DFT results

According to r2SCAN0, Fe3Si (Fm-3m) has a volume of 12.4 Å³ per atom. In experiments on it, the volume is 11.24 Å³/atom (diffraction).

At the HSE06+D3 level, D022 Al3V shows a volume of 13.7 Å³ per atom.

At the B3LYP level, HoRh2 (Fd-3m) shows a volume of 17.9 Å³ per atom. When it is measured, the volume is 17.06 Å³/atom (diffraction).

According to PBEsol, the Tm-In compound TmIn3 (Pm-3m) has a volume of 23.3 Å³ per atom. When it is measured, the volume is 23.72 Å³/atom (diffraction).

At the PBE level, B20 RuGe (P213) shows a volume of 14.7 Å³ per atom.

According to r2SCAN, α-FeP4 has a volume of 14.4 Å³ per atom. Measurements on FeP4 (C2221) find a volume of 14.13 Å³/atom (diffraction).

According to AM05, the Sc-Au compound ScAu2 (I4/mmm) has a volume of 17.8 Å³ per atom.

At the OFR2 level, diamond cubic Si shows a volume of 20.0 Å³ per atom. As measured, it has a volume of 20.02 Å³/atom (diffraction).

According to HSE06+D3, half-Heusler SnPtTi has a volume of 18.8 Å³ per atom. When it is measured, the volume is 19.48 Å³/atom (diffraction).

According to r2SCAN0, rock-salt PbSe (Fm-3m) has a volume of 29.2 Å³ per atom. In experiments on PbSe (Fm-3m), the volume is 28.71 Å³/atom (diffraction).

At the revPBE level, hexagonal YAlO3 (P63/mmc) shows a volume of 12.2 Å³ per atom. Measurements on it find a volume of 12.34 Å³/atom (diffraction).

At the BEEF-vdW level, CsNO3-II shows a volume of 19.8 Å³ per atom. In experiments on it, the volume is 18.00 Å³/atom (diffraction).

According to BEEF-vdW, alpha-Bi2O3 (P21/c) has a volume of 17.7 Å³ per atom. Measurements on it find a volume of 16.47 Å³/atom (diffraction).

According to PBE+D3, EuKSiS4 (P21) has a volume of 24.4 Å³ per atom. Experiment gives EuKSiS4 (P21) a volume of 24.64 Å³/atom (170 K, diffraction).

At the r2SCAN+rVV10 level, stannite SnCdCu2Se4 shows a volume of 24.2 Å³ per atom. Experiment gives it a volume of 24.26 Å³/atom (diffraction).

According to LAK, monoclinic ZrLi2O3 (C2/c) has a volume of 10.4 Å³ per atom.

At the LDA level, SnNiZr half-Heusler shows a volume of 18.1 Å³ per atom. In the lab, SnNiZr (F-43m) shows a volume of 19.04 Å³/atom (diffraction).

At the vdW-DF3-opt2 level, La3Se4 (I-43d) shows a volume of 26.2 Å³ per atom. Measurements on La3Se4 (I-43d) find a volume of 26.56 Å³/atom (diffraction).

At the HSEsol level, NiAs-type PbPt shows a volume of 21.4 Å³ per atom. When it is measured, the volume is 21.49 Å³/atom (diffraction).

At the revPBE level, antifluorite K2O shows a volume of 24.1 Å³ per atom. In experiments on it, the volume is 22.22 Å³/atom (diffraction).

At the r2SCANh level, Cu3N (Pm-3m) shows a volume of 13.6 Å³ per atom. In the lab, it shows a volume of 13.87 Å³/atom (diffraction).

According to PBE, cadmium chloride (CdCl2) (R-3m) has a volume of 29.6 Å³ per atom. Measurements on CdCl2 (R-3m) find a volume of 24.94 Å³/atom (diffraction).

According to vdW-DF-cx, strontium bismuth oxide (SrBi2O6) (P-31m) has a volume of 16.1 Å³ per atom. In the lab, SrBi2O6 (P-31m) shows a volume of 15.77 Å³/atom (diffraction).

According to revPBE+D3, CeNiC2 (Amm2) has a volume of 12.6 Å³ per atom.

According to revPBE, Heusler LiPd2Ge (Fm-3m) has a volume of 14.3 Å³ per atom.

At the HSEsol level, L21 SnMnCo2 shows a volume of 13.9 Å³ per atom. In experiments on it, the volume is 13.57 Å³/atom (diffraction).

At the r2SCAN+D4 level, α-IrV (Cmmm) shows a volume of 13.5 Å³ per atom. Experiment gives it a volume of 13.67 Å³/atom (diffraction).

According to B3LYP, L12 Pt3Sc (Pm-3m) has a volume of 16.4 Å³ per atom. Experiment gives Pt3Sc (Pm-3m) a volume of 15.45 Å³/atom (diffraction).

At the revPBE+D3 level, vysotskite (PdS) (P42/m) shows a volume of 16.8 Å³ per atom. Experimentally, PdS (P42/m) has a volume of 17.08 Å³/atom (diffraction).

According to PBEsol, titanium germanide (Ti5Ge3) (P63/mcm) has a volume of 15.7 Å³ per atom. Experimentally, Ti5Ge3 (P63/mcm) has a volume of 16.06 Å³/atom (diffraction).

According to PET-OMATPES (a learned potential that was trained on r2SCAN), at its own relaxed structure and not DFT's, FeB-type LaSi (Pnma) has a volume of 25.9 Å³ per atom. Measurements on it find a volume of 25.16 Å³/atom (diffraction).

At the BEEF-vdW level, claudetite I (As2O3) shows a volume of 18.9 Å³ per atom. In experiments on it, the volume is 16.56 Å³/atom (diffraction).